First-principles data

[MACE-MPA-0 (machine-learned potential)] orthorhombic Mo3V3Ge2 [Pmm2]: cell volume per atom = 14 Å^3/atom
[hybrid DFT (HSE06)] Lu4Pd5In [P4/mmm]: E_f = -1.0 eV/atom
[DFT (PBEsol)] tetragonal Al2HgTe4 [P-42m]: theoretical lowest direct bandgap = 0.928 eV
[MACE-MPA-0 (machine-learned potential)] hexagonal Ni7Hf [P-6m2]: compression modulus = 181 GPa
[WC] tetragonal Cu4TaHf3 [P4/mmm]: density of states N(E) averaged over approximately EF ± 0.2 eV = 1.161 states/eV per atom
[PET-MAD-S 1.6 (machine-learned potential)] rhombohedral ZnCu2AgSc4 [R-3m]: compression modulus = 79 GPa
[DFT (r2SCAN)] cubic ZnKRbSe [F-43m]: harmonic average of the effective mass of holes over crystal directions = 0.653 m_0, G_Hill = 9.80 GPa, Hill-averaged Young's modulus = 24.87 GPa, elastic modulus C11 = 27.06 GPa, elastic modulus C12 = 13.33 GPa
[DFT (r2SCAN)] tetragonal InPd3Mg4 [P4/mmm], uniaxial strain ∥ [001]: +1.2%: cell volume per atom = 17 Å^3/atom
[DFT (PBEsol)] trirutile-type Ta2NiO6: cell volume per atom = 11 Å^3/atom [experiment: volume = 11.33 Å³/atom (diffraction)]
[DFT-LDA] orthorhombic MoTi4GeSi2 [Imm2], -2.4% isotropic strain within the (001) plane: density of states N(E) averaged over approximately EF ± 0.2 eV = 0.674 states/eV per atom
[hybrid DFT (HSE06)] trigonal Mg2SrP2O8 [P-3] (remark: doubtful): harmonic average of the effective mass of holes over crystal directions = 4.711 m_0
[r2SCAN+D3(BJ)] AuBiO2 [P21/m]: cell volume per atom = 17 Å^3/atom
[DFT (r2SCAN)] trigonal Nb2ZrSi2C5 [P3m1]: E_f = -0.1 eV/atom
[DFT (PBEsol)] cubic Cs3PoF [Pm-3m]: E_f = -1.7 eV/atom
[hybrid DFT (HSE06)] trigonal Pt3NiO8 [P-3m1]: theoretical lowest direct bandgap = 2.133 eV
[GW (G0W0 from PBE)] rhombohedral GaAl [R-3m], -1.5% isotropic strain within the (0001) plane: theoretical band gap Eg = 0.0 eV
[HSE06+D3(BJ)] orthorhombic C6H4BrN3 [Fdd2]: electron band mass = 1.90 m_0
[DFT (r2SCAN)] tetragonal Ni6Pd2CoFe3 [P4mm]: lattice parameter a = 3.628 angstrom, c-axis length = 10.67 angstrom, D_calc = 9.358 g/cm^3, average nearest-neighbor distance = 2.493 angstrom, minimum first-shell coordination distance d_min of Pd = 2.566 angstrom, d_max from Pd to its first coordination shell = 2.674 angstrom
[DFT (r2SCAN)] rhombohedral GaZnAsS [R3m], +1.6% isotropic strain within the (0001) plane: cell volume per atom = 22 Å^3/atom
[DFT-LDA] alpha-CV2, 2.5 GPa: density of states N(E) averaged over approximately EF ± 0.4 eV = 0.683 states/eV per atom
[PET-MAD-S 1.6 (machine-learned potential)] rhombohedral Bi2CaHg2Na2 [R-3m]: E_f = -0.4 eV/atom
[SCAN+rVV10] tetragonal Al3AuTi4 [P4/mmm] (remark: doubtful: it includes the strain energy of another functional's geometry): E_f = -0.5 eV/atom
[SCAN+rVV10] YFe2C6 [P-31m] (remark: doubtful: the cell's symmetry or starting geometry may have kept it from a lower structure): density of states N(E) averaged over approximately EF ± 0.2 eV = 0.433 states/eV per atom
[DFT (r2SCAN)] tetragonal Mo8Hf [I4/mmm]: cell volume per atom = 16 Å^3/atom